DFT results

Q: What does hybrid DFT (HSE06) give for ZrPb2 in Cmcm (remark: without LO-TO splitting)?
A: The top zone-centre optical mode is 158 1/cm.

Task: estimate the DFT-PBEsol result for Fe5In in P-3m1.
Answer: polycrystalline transverse sound velocity 2.756 km/s and elastic Debye temperature θD 396.2 K

Q: What does DFT-PBEsol give for Zn2SnSiN4 in Pm (remark: without LO-TO splitting)?
A: The top zone-centre optical mode is 906 1/cm.

Task: estimate the r2SCAN+rVV10 result for ReTiMo2Te8 in Pmm2.
Answer: density 7.737 g/cm3, ⟨dNN⟩ 2.715 angstrom, lattice parameter along the a axis 3.595 angstrom, unit cell dimension b 13.85 angstrom, c-axis length 6.239 angstrom and average distance from the Re site to its 6 nearest neighbors 2.699 angstrom

Task: estimate the DFT (r2SCAN) result for BaZrAs2O8 in P-3m1.
Answer: frequency of the lowest Γ-point optical mode (negative values denote imaginary frequencies) -60.81 1/cm

Task: estimate the rVV10 result for Zr4N4At3Br in Fmm2.
Answer: conduction-band effective mass 0.44 m₀

Task: estimate the DFT-PBEsol result for CaSc2Cu3 in P4/mmm.
Answer: volume per atom 17.9 Å3/atom

Task: estimate the DFT (r2SCAN) result for Cd3HgZn2Te6 in Cm (+3% biaxial strain in the (100) plane) (remark: without LO-TO splitting).
Answer: top zone-centre optical mode 168 1/cm

Task: estimate the DFT-PBEsol result for Ag3Al5 in P4mm.
Answer: volume per atom 16.1 Å3/atom

Task: estimate the hybrid DFT (HSE06) result for CsKSe in F-43m (lattice fixed to that of CsKS).
Answer: calculated Eg 2.89 eV

Task: estimate the hybrid DFT (HSE06) result for CsRbH2Te2 in Pm.
Answer: conduction-band effective mass 0.38 m₀

Task: estimate the DFT-PBEsol result for Sc2Ru3Ga in Cmmm (lattice fixed to that of Sc2Ru3Sn).
Answer: room-temperature resistivity 23.0 uOhm cm

Task: estimate the evGW@r2SCAN result for Ca5Se4Te in Immm.
Answer: calculated Eg 3.71 eV

Task: estimate the hybrid DFT (HSE06) result for CoAl7 in P2/m.
Answer: frequency of the lowest Γ-point optical mode (negative values denote imaginary frequencies) 67.09 1/cm

Q: What does r2SCAN+D3(BJ)-ATM+SOC give for Cu2SnCl6 in R3 (-3% (0001) biaxial strain)?
A: The energy difference ΔE with respect to the unstrained lattice is 9.456 meV/atom and the ⟨σ∥⟩ (tension positive) is -2.368 GPa.

Task: estimate the rVV10 result for Nb3MoS8 in R3m (-3% biaxial strain in the (0001) plane).
Answer: lattice parameter along the a axis 6.480 angstrom, c-axis length 18.44 angstrom, density 4.688 g/cm3, ⟨dNN⟩ 2.451 angstrom, smallest first-neighbour distance of niobium 2.462 angstrom and d_max from Nb to its first coordination shell 2.479 angstrom

Task: estimate the DFT-PBEsol result for Bi3O4Cl in P4/mmm.
Answer: formation enthalpy -1.33 eV/atom

Q: What does hybrid DFT (HSE06) give for RbNbF3 in Pm-3m (remark: doubtful: the cells may be in different spin or electronic states, so their differences needn't come from the stated change)?
A: The Γ-point frequency of the computational cell's topmost phonon branch is 460.4 1/cm.

Task: estimate the hybrid DFT (HSE06) result for Au2Ag3 in R-3m (lattice fixed to that of Ni2Ag3).
Answer: calculated Eg 0.00 eV

Task: estimate the DFT (LDA) result for stannous bromide in C2/m (-0.75% axial strain in the [100] direction).
Answer: volume per atom 29.2 Å3/atom

Task: estimate the SCAN result for MgPt2In in Pmm2.
Answer: electronic DOS in a window of about ±0.2 eV centered on the Fermi energy 0.250 states/eV per atom and average Fermi velocity 11.09 10⁵ m/s

Task: estimate the r2SCAN+D3(BJ) result for Bi3SbS3Te3 in Pm (remark: without LO-TO splitting).
Answer: top zone-centre optical mode 233 1/cm

Measurements on unstrained ZrN (Fm-3m) find a band gap of 0 eV (a metal, no gap).
Task: estimate the hybrid DFT (HSE06) result for ZrN in P-62m (on the lattice of ZrO).
Answer: calculated Eg 0.00 eV

Q: What does hybrid DFT (HSE06) give for Ba2Ta2O7 in Cmcm (under an applied pressure of 20 GPa)?
A: The calculated Eg is 3.53 eV.